First-principles data

When KCrAs2S7 (C2, No. 5) (+0.8% (001) biaxial strain) is calculated with SevenNet-0 (machine-learned potential), the mean atomic volume is 27.2 Å³ per atom.
We ran GFN1-xTB (tight binding) on Si2GeN4 (P2_1/m, No. 11) (uniaxially strained by -1% along [010]) and found that its softest optical mode frequency at q = 0 (negative if unstable) is 111.7 cm-1.
When spinel Co2TiO4 (Fd-3m, No. 227) is calculated with PET-OMat-S (machine-learned potential) (remark: without LO-TO splitting), the highest Γ-point phonon frequency is 727 cm-1. In the lab, Co2TiO4 (alloy, Fd-3m) shows a highest zone-centre phonon of 701.8 cm⁻¹ (Raman).
When intermetallic TiAg (Pm-3m, No. 221) (constrained to the MgAg lattice) is calculated with PW91, the density of electronic states g(E) within roughly 0.2 eV on either side of the Fermi level is 0.947 states/eV per atom, the ⟨vF⟩ is 2.909 10⁵ m/s, the spin polarization near EF is 16.72 % and the highest spin magnetic moment among all atomic sites is 1.023 μ_B.
We ran PBE on InGaSc2N4 (R3m) (+1.5% biaxial strain in the (0001) plane) and found that its (0001) out-of-plane strain is -0.983 %.
We ran PBE on Tl2As2SnS6 (P-3, No. 147) (remark: without LO-TO splitting) and found that its highest Γ-point phonon frequency is 379 cm-1.
When Ga3AlP2As2 (Pm, No. 6) is calculated with HSE06@PBE, the theoretical minimum direct energy gap is 1.904 eV.
We ran PET-OMat-S (machine-learned potential) on YScIn2N4 (yttrium scandium indium nitride) (Pmm2, No. 25) (uniaxially strained by -0.8% along [100]) and found that its mean atomic volume is 13.0 Å³ per atom.
We ran rSCAN on TaSi2C3 (Cm, No. 8) and found that its theoretical Eg is 0.00 eV.
When In2GaN3 (indium gallium nitride) (Cm, No. 8) is calculated with PBE, the Voigt–Reuss–Hill shear modulus is 65.01 GPa, the E_VRH is 167.9 GPa, the Poisson's ratio (Voigt–Reuss–Hill average) is 0.291, the theoretical Vickers hardness (Hv, empirical model) is 9.817 GPa, the polycrystalline longitudinal elastic wave velocity vl is 5.826 km/s and the S-wave velocity of the polycrystalline material is 3.162 km/s.
When PbSnPF (Amm2, No. 38) (at 4 GPa) is calculated with r²SCAN, the density of electronic states g(E) within roughly 0.2 eV on either side of the Fermi level is 0.220 states/eV per atom and the ⟨vF⟩ is 5.865 10⁵ m/s.
When intermetallic Ti4PdPt3Sn4 (P-43m, No. 215) is calculated with PET-MAD-S 1.6 (machine-learned potential), the mean atomic volume is 19.7 Å³ per atom.
When GeNbAsO6 (P312, No. 149) is calculated with PBE, the mean atomic volume is 12.6 Å³ per atom.
We ran HSE06 on TaCrN2 (tantalum chromium nitride) (P4/mmm, No. 123) (+3% (001) biaxial strain) and found that its magnetization M is 0.73 μ_B/atom.
When intermetallic Ta4OsFe2Ir (R-3m, No. 166) (uniaxially strained by -3.6% along [0001]) is calculated with r²SCAN, the density of electronic states g(E) within roughly 0.2 eV on either side of the Fermi level is 0.623 states/eV per atom, the spin polarization near EF is 38.88 %, the highest spin magnetic moment among all atomic sites is 2.101 μ_B, the energy difference ΔE with respect to the unstrained lattice is 17.77 meV per atom and the stress along the uniaxial loading direction (positive for tension) is -10.62 GPa.
We ran HSE06@PBE on BaSrGa4Te8 (barium strontium gallium telluride) (C2, No. 5) and found that its theoretical minimum direct energy gap is 1.257 eV.
We ran PBEsol on a 2D sheet of MoS2 (molybdenum sulfide) (biaxially strained in plane by +1%) and found that its vacuum work function is 5.80 eV.
When cubic CsO4Cl (F-43m) (+2.4% biaxial strain in the (001) plane, other dimensions held) is calculated with PBE, the energy difference ΔE with respect to the unstrained lattice is 0.649 meV per atom and the mean in-plane normal stress in the tension-positive convention is 0.504 GPa.
We ran AM05 on intermetallic Hf2Ti7 (Amm2, No. 38) (uniaxially strained by +2% along [100]) and found that its mean atomic volume is 17.8 Å³ per atom.
When InAlSb2 (indium aluminum antimonide) (P3m1, No. 156) is calculated with LDA, the B0 is 52 GPa.
We ran PBE+D3(BJ) on FeTaP2I2 (P-6m2, No. 187) and found that its formation energy per atom is -0.13 eV per atom.
When SnPbGe2 (Pmm2) (-2.4% biaxial strain in the (100) plane) is calculated with PBEsol, the lattice constant a is 4.397 angstrom, the b lattice parameter is 4.308 angstrom, the lattice constant c is 6.200 angstrom, the ρ is 6.662 g/cm³, the average nearest-neighbor distance is 2.603 angstrom and the smallest first-neighbour distance of lead is 2.691 angstrom.
When a 2D sheet of NbTe2 (niobium telluride) (biaxially strained in plane by +1.2%) is calculated with rSCAN, the vacuum work function is 5.26 eV.
When NbMoS2Se2 (P3m1, No. 156) is calculated with GFN1-xTB (tight binding), the mean atomic volume is 17.6 Å³ per atom.
When intermetallic Fe6PtNi (P4/mmm, No. 123) is calculated with PET-OMat-S (machine-learned potential) (remark: doubtful: it relaxed to a cell whose proportions differ from the given one's by over 8%), the elastic stiffness c44 is 95.94 GPa, the Poisson's ratio (Voigt–Reuss–Hill average) is 0.338, the polycrystalline longitudinal elastic wave velocity vl is 4.488 km/s, the S-wave velocity of the polycrystalline material is 2.219 km/s and the Debye characteristic temperature from elastic data is 321.6 K.
When SnSi7 (tin silicide) (P-43m, No. 215) (+1% (001) biaxial strain) is calculated with PBE, the mean atomic volume is 22.4 Å³ per atom.
When Zn5Se2Te3 (Cm, No. 8) is calculated with r²SCAN, the formation energy per atom is -0.66 eV per atom.
When InGaN2 (indium gallium nitride) (P3m1, No. 156) (at 6 GPa) is calculated with PBEsol, the ΔV/V0 is -3.537 %.
We ran PBE+D3(BJ) on ZrSnS3Se (P3m1) and found that its hole conductivity effective mass (directional harmonic mean) is 0.310 mₑ.
When intermetallic Pt3NiAl4 (R3, No. 146) is calculated with PET-OMat-S (machine-learned potential), the mean atomic volume is 14.3 Å³ per atom.
We ran HSEsol on CdHgZn2Se4 (P3m1) (P3m1 order with 10% unlike pairs) and found that its theoretical Eg is 0.96 eV.
When Li2PtSb (F-43m) is calculated with MACE-MPA-0 (machine-learned potential), the mean atomic volume is 15.9 Å³ per atom.